Simulation summary

## rhombohedral YAgOSe (#166)
r2SCAN results
atomic volume: 18.6 Å³ per atom

## orthorhombic RbLi₂F₃ (#71)
SevenNet-l3i5 (machine-learned potential) results
atomic volume: 13.1 Å³ per atom

## ScAlN2 (R-3m)
MACE-MPA-0 (machine-learned potential) results
atomic volume: 10.0 Å³ per atom

## Sr2Cd3O5 (Immm)
PBEsol results
atomic volume: 15.0 Å³ per atom

## GaAlNP (P3m1), +3% uniaxial strain along [0001]
HSE06 results
atomic volume: 15.7 Å³ per atom

## monoclinic As₂SSe₂ (#12)
PET-OMAD-S+D3(BJ) (machine-learned potential) results
atomic volume: 20.6 Å³ per atom

## monoclinic ZnCd₃SSeTe₂ (#8)
MACE-MPA-0 (machine-learned potential) results
atomic volume: 30.4 Å³ per atom

## tetragonal TiCu₅Sb (#123)
PET-OMat-S (machine-learned potential) results
atomic volume: 15.3 Å³ per atom

## Bi2ScAlO6 (R-3)
r2SCAN results
atomic volume: 12.2 Å³ per atom

## orthorhombic Y₂Mn₄SnSi₃ (#38)
PET-OMat-S (machine-learned potential) results
atomic volume: 16.9 Å³ per atom

## trigonal Sn₂GePb₉ (#156)
HISS results
atomic volume: 37.9 Å³ per atom

## tetragonal palladium monoxide (#131), +3% uniaxial deformation along [001]
r2SCAN0 results
atomic volume: 12.3 Å³ per atom
experiment: unstrained PdO (P42/mmc): volume 12.23 Å³/atom (diffraction)